DFT results

1. Rh2Mg7Gd in No. 10: r²SCAN volume 20.4 Å³ per atom
2. Ba2YCu3O7 in Pmmm: r²SCAN volume 13.2 Å³ per atom [expt.: volume = 13.33 Å³/atom (diffraction)]
3. MnP2O6 in No. 5: GGA-PBE volume 14.7 Å³ per atom [expt.: MnP2O6 (C2/c): volume = 12.59 Å³/atom (diffraction)]
4. Cu2ZnGeSe4 in Pmn21: r²SCAN volume 21.8 Å³ per atom [expt.: Cu2ZnGeSe4 (I-42m): volume = 21.73 Å³/atom (diffraction)]
5. MnCu3K3F12 in No. 15: r²SCAN volume 13.6 Å³ per atom
6. VTiAs in No. 139: r²SCAN volume 14.8 Å³ per atom
7. GaRh2Fe5 in No. 119: r²SCAN volume 12.7 Å³ per atom
8. CoMnCaGe2 in No. 123: r²SCAN volume 17.3 Å³ per atom
9. ReSi in P213: GGA-PBE volume 13.8 Å³ per atom [expt.: volume = 13.61 Å³/atom (diffraction)]
10. Be3P2 in No. 115: r2SCAN+rVV10 volume 13.0 Å³ per atom
11. BaMgSnS4 in I-4: GGA-PBE volume 28.8 Å³ per atom
12. SnCd2RbP3 in No. 40, no spin: r²SCAN volume 27.9 Å³ per atom
13. V2DyCaO6 in No. 1: r2SCAN+U volume 11.0 Å³ per atom
14. Pb2Mg5Se7 in R-3m: r2SCAN+rVV10 volume 22.7 Å³ per atom
15. ZnK2O2 in No. 139: GGA-PBE volume 21.1 Å³ per atom
16. V2NbNaO8 in No. 11: r2SCAN+rVV10 volume 12.9 Å³ per atom
17. Ta4Ba5S15 in No. 194: HSEsol volume 23.7 Å³ per atom
18. HfCoSn in P-62m, no spin: r²SCAN volume 17.0 Å³ per atom
19. Ba2CoMoO6 in Fm-3m: GGA-PBE volume 13.3 Å³ per atom [expt.: volume = 13.22 Å³/atom (diffraction)]
20. RbMoAs in P63/m: r²SCAN volume 30.3 Å³ per atom
21. SnAg4TeSe2 in No. 166: r2SCAN+rVV10 volume 23.7 Å³ per atom
22. RuNaP in No. 129: r²SCAN volume 17.6 Å³ per atom
23. BeGeS3 in No. 4: r²SCAN volume 19.3 Å³ per atom
24. Al2ZnSe4 in No. 82: GGA-PBE volume 24.9 Å³ per atom [expt.: volume = 23.58 Å³/atom (diffraction)]
25. PaCsSe3 in No. 62: r2SCAN+rVV10 volume 34.3 Å³ per atom
26. TlLiO2 in No. 166: r²SCAN volume 11.9 Å³ per atom
27. SiO2N in No. 148: r²SCAN volume 16.4 Å³ per atom
28. CsCrSbAs in I4/mmm: r2SCAN+rVV10 volume 31.8 Å³ per atom
29. MoNb2TaS2 in No. 99: r2SCAN+rVV10 volume 16.7 Å³ per atom
30. LuLa2Cl9 in No. 150: HSE volume 41.0 Å³ per atom
31. LuI2 in P-3m1: r2SCAN+rVV10 volume 33.8 Å³ per atom
32. PdCoF4 in No. 109: r2SCAN+U volume 12.9 Å³ per atom